Ag₂AlGaS₄ (I4̄2m) | WC | m_e* 0.17 mₑ
NaZnCoH₆ (P312) | DFT (r2SCAN) | hole eff. mass (directional harmonic avg.) 1.764 mₑ | Voigt–Reuss–Hill shear modulus 22.17 GPa | Young's modulus E in the Hill approximation 57.16 GPa | elastic modulus C11 126.4 GPa | elastic modulus C12 48.66 GPa
HfZrMo₄O₁₆ (C2), under biaxial strain of +1% in the (001) plane | GW (G₀W₀@r²SCAN) | strong optical absorption onset E_onset at 10 μm⁻¹ 4.970 eV | reflectivity at 589 nm 14.07 % | n at 589 nm 2.201 | imaginary refractive index (589 nm) 0.000 | n at 193 nm 2.689 | imaginary refractive index (193 nm) 1.497
Cd₃Al₂S₅Se (R3) | SevenNet-l3i5 (machine-learned potential) | elastic modulus C44 14.85 GPa | isotropic Poisson ratio (VRH) 0.316 | polycrystalline longitudinal sound velocity 4.005 km/s | speed of sound (shear waves, polycrystal) 2.077 km/s | θ_D^el 234.9 K
TaNb₃C₂N₂ (P3m1) | MACE-MPA-0 (machine-learned potential) | elastic modulus C44 68.88 GPa | isotropic Poisson ratio (VRH) 0.351 | polycrystalline longitudinal sound velocity 7.177 km/s | speed of sound (shear waves, polycrystal) 3.441 km/s | θ_D^el 513.3 K
CaGe₂S₃ (I4/mmm), using the CaSn₂S₃ cell parameters | DFT (r2SCAN) | calculated band gap 1.0 eV
Ti₂PdS₆ (P1̄) | HSE06+D3 | lattice constant a 3.230 Å | unit-cell parameter b 5.961 Å | c 9.650 Å | crystallographic density D_x 3.783 g cm⁻³ | avg. NN distance r_NN 2.280 Å
COS (R3m), at 0.5 GPa | TM | calculated minimum direct band gap 5.075 eV
Al₃Se₂S (C2/m), Immm-ordered | DFT (LDA) | D(E) averaged from about 0.4 eV below to about 0.4 eV above E_F 0.393 states/eV per atom
Pt₂NiPdO₈ (P1̄) | DFT (r2SCAN) (remark: doubtful: it includes the strain energy of another functional's geometry) | formation energy from the elements -0.6 eV per atom
BaRuO₄ (I4₁/amd) | DFT (PBEsol) | magnetic moment per atom 0.0 μB/atom
TiMoTaC3 (P3m1), -3% uniaxial strain along [0001] | DFT (r2SCAN) | volume 10 Å³/atom
WCl₃Br (C2/m) | r²SCAN+D3(BJ) | calculated band gap 0.4 eV
TiNiSi3 (Cmmm) | BEEF-vdW | volume 14 Å³/atom
Ta₅Mn₄Fe (P4/mmm), at 16 GPa | DFT (r2SCAN) | lattice constant a 2.994 Å | c 14.92 Å | crystallographic density D_x 14.65 g cm⁻³ | avg. NN distance r_NN 2.586 Å | average distance from the Fe site to its 8 nearest neighbors 2.592 Å
NbMoTi₂O₈ (C222), under biaxial strain of -1.5% in the (001) plane | PET-OMat-S (machine-learned potential) | E_strained − E_unstrained 3.055 meV/atom | half-trace of the in-plane stress tensor (compression negative) -2.454 GPa
Cr₂Rh₃ (I4/mmm), shear strain of +6.75% between the [110] and [001] directions | DFT (PBEsol) | D(E) averaged from about 0.2 eV below to about 0.2 eV above E_F 0.986 states/eV per atom | E_strained − E_unstrained 32.28 meV/atom | tangential stress 11.81 GPa
TaSiC₂ (P3m1), under biaxial strain of -1.6% in the (0001) plane | DFT (PBEsol) | volume 12 Å³/atom
LaZrN₂ (R3̄m) | DFT (r2SCAN) | volume 15 Å³/atom
Rh₇Au (Fm3̄m) | DFT (PBEsol) | D(E) averaged from about 0.2 eV below to about 0.2 eV above E_F 1.562 states/eV per atom | Voigt–Reuss–Hill shear modulus 132.1 GPa | Young's modulus E in the Hill approximation 341.8 GPa | elastic modulus C11 404.6 GPa | elastic modulus C12 212.0 GPa | elastic modulus C44 163.2 GPa
IrIn2BiO8 (Cmmm), +1.6% biaxial strain in the (001) plane | BEEF-vdW | calculated band gap 0.0 eV
Sc₂Rh₄PbAl (P4/mmm) | HSEsol | calculated band gap 0.0 eV
W₂Mo₂CrN₅ (P3m1), uniaxial strain ε = -0.75% along [0001] | DFT (PBEsol) | D(E) averaged from about 0.2 eV below to about 0.2 eV above E_F 0.612 states/eV per atom | E_strained − E_unstrained 1.185 meV/atom | applied uniaxial stress (σ > 0 for tension) -5.041 GPa
C₁₀H₈I₂N₂Pt (C2/c), at 2 GPa | r²SCAN+D3(BJ) (remark: doubtful) | m_e* 2.51 mₑ
IrCo₂Ni (I4/mmm) | DFT (r2SCAN) (remark: doubtful: a missing or small moment may come from starting with too little spin, or none) | lattice constant a 3.543 Å | c 7.138 Å | crystallographic density D_x 13.67 g cm⁻³ | avg. NN distance r_NN 2.505 Å
NbCo4Mo (C2/m) | DFT (PBEsol) | volume 12 Å³/atom
Fe3Si (Fm-3m) | DFT (r2SCAN) | volume 11 Å³/atom; vs observed: volume 11.34 Å³/atom (diffraction)
Zr27O49 (P3m1), +1.6% biaxial strain in the (11-20) plane | DFT (r2SCAN) | E_strained − E_unstrained 6.412 meV/atom | half-trace of the in-plane stress tensor (compression negative) 5.398 GPa
NbGe (Immm), uniaxial strain ε = +0.75% along [100] | PET-MAD-S 1.6 (machine-learned potential) | volume 18 Å³/atom
Pt2Sn5 (R-3m) | PET-OMAD-S (machine-learned potential) | formation energy from the elements -0.4 eV per atom
Mo₄N₃ (C2/m) | DFT (r2SCAN) | θ_D^el 615.9 K
Mg₂GdAg (I4/mmm) | PBEsol+U | magnetic moment per atom 0.0 μB/atom